We ran r²SCAN on NdTaO4 (P2/c) and found that its elastic shear modulus is 72 GPa and its Young's modulus E is 187 GPa.

We ran r2SCAN+rVV10 on BiIn₂S₄ (Imma, #74) and found that its atomic volume is 26 Å3/atom.

We ran r²SCAN on the (010) surface of Bi3GeVMoO12 (P2) (remark: may be polar) and found that its surface energy per unit area is 0.4 J m-2.

We ran r2SCAN+rVV10 on Zr₂HSe (P4/nmm, #129) and found that its incompressibility is 101 GPa.

When Th₄CN₃ (R-3m, #166) is calculated with r²SCAN, the incompressibility is 177 GPa.

When ordered SiSe₁.₅S₀.₅ (I2₁2₁2₁, #24) is calculated with r2SCAN+rVV10, the E_f is -0.5 eV atom⁻¹.

When Bi2ZnO4 (P21/c) is calculated with r2SCAN+rVV10, the net magnetization is 0.0 μB/atom.

We ran r²SCAN on the (100) ZrRhGe surface (Pnma, #62) and found that its vacuum work function is 2.8 eV.

We ran an estimate of Ce³⁺'s light (PBEsol ΔSCF and a learned potential's force constants) on LaMgAlSiN₄ (I-4, #82) and found that its estimated ΔE_Stokes(Ce³⁺) is 0.14 eV and its estimated FWHM of each of the two Ce³⁺ emission bands at 300 K is 154 meV.

We ran r2SCAN+rVV10 on In3Se4S (P3m1) and found that its mass density is 5.56 g cm⁻³, its energy relative to competing phases is 103 meV/atom, its E_coh per atom is 3.28 eV atom⁻¹ and its DOS at the Fermi level is 0.44 per eV per atom.

We ran r²SCAN on Li₁₃MgScZr₆N₁₄ (P3, #143) and found that its mass density is 4.20 g cm⁻³, its energy relative to competing phases is 15 meV/atom and its E_coh per atom is 4.94 eV atom⁻¹.

We ran r²SCAN on Pd₂Cu₁₀AgAu₁₁ (P-4m2, #115) and found that its elastic shear modulus is 38 GPa and its Young's modulus E is 106 GPa.

When PdInSb (Aem2) is calculated with r²SCAN, the elastic shear modulus is 31 GPa and the Young's modulus E is 84 GPa.

When the (113) surface of Cu6GaGe (P4/mmm) is calculated with r²SCAN, the surface energy per unit area is 1.2 J m-2.

We ran r²SCAN on Ga₃RhO₆ (R-3, #148) and found that its E_f is -1.7 eV atom⁻¹.

When P(S) in LiAgSiS₃ (Cc, #9) is calculated with r2SCAN, against HSE06's band edges, the donor CTL below the CB minimum is 2.99 eV, the dopant acceptor level above the VBM is 1.21 eV and the trap depth of the deepest defect level, relative to the nearest band edge is 1.21 eV.

When Sr₅Bi₂Te₂ (Cmce, #64) is calculated with r2SCAN+rVV10, the net magnetization is 0.0 μB/atom.

When Sr₂Ca₃Cr₂O₇ (Immm, #71) is calculated with r²SCAN, the atomic volume is 14 Å3/atom.

When ThHf2O6 (P-31m) is calculated with r²SCAN, the atomic volume is 14 Å3/atom.

We ran r²SCAN on Ca₂SiO₄ (Pna2₁, #33) and found that its E_f is -3.3 eV atom⁻¹. In the lab, Ca2SiO4 (β, P21/c) shows a formation enthalpy of -543.7 kcal/mol (298 K).

We ran RPBE on the (0001) TlTi₂TaS₆ surface (P-31m, #162) (slab: large) and found that its ΔE_H (RPBE) is 0.63 eV.

We ran r2SCAN+U ΔSCF, scaled to measurement on CaAl₂O₄ (P6₃, #173) and found that its estimated lowest 4f→5d absorption energy of Ce³⁺ is 3.69 eV.

We ran DD-RSH-CAM on NaTiS₄ (C2/c, #15) and found that its calculated excess of the smallest direct bandgap over the fundamental bandgap at the DD-RSH-CAM level is 0.15 eV.

We ran r²SCAN on MnAu₆Al₂ (P-62m, #189) and found that its atomic volume is 17 Å3/atom.

We ran r2SCAN+rVV10 on defect chalcopyrite ZnGa₂Se₄ (I-4, #82) and found that its mass density is 5.21 g cm⁻³, its energy relative to competing phases is -28 meV/atom and its E_coh per atom is 3.41 eV atom⁻¹. Experimentally, ZnGa2Se4 (I-4) has a density of 5.21 g/cm³ (defect chalcopyrite, structure type marked uncertain).

We ran r2SCAN+rVV10 on chalcopyrite Ga₀.₅Al₀.₅N and found that its atomic volume is 11 Å3/atom.

We ran HSE06 on CuGe₂P₃ (Cc, #9) and found that its calculated band gap is 0.6 eV. In experiments on CuGe2P3 (phase not stated), the band gap is 0.9 eV (298 K).

When LiNbSeS (Pnma, #62) is calculated with HSE06, the calculated Eg (direct) is 1.52 eV and the calculated band gap with SOC is 1.06 eV.

When the (2-1-11) surface of SrCa2Al6C6 (P-31m) is calculated with PET-MAD, the non-dissociative H₂O adsorption energy for structures optimised and evaluated with a machine-learning interatomic potential is -0.88 eV.

We ran r2SCAN+rVV10 on Bi₁₂O₁₆(AsO₄) (I23, #197) and found that its incompressibility is 62 GPa.

When Be₈Se₉ (C2, #5) is calculated with r2SCAN+rVV10, the atomic volume is 18 Å3/atom.

We ran r2SCAN+rVV10 on NaSbN₂ (I-42d, #122) and found that its mass density is 4.72 g cm⁻³, its energy relative to competing phases is 263 meV/atom and its E_coh per atom is 3.36 eV atom⁻¹.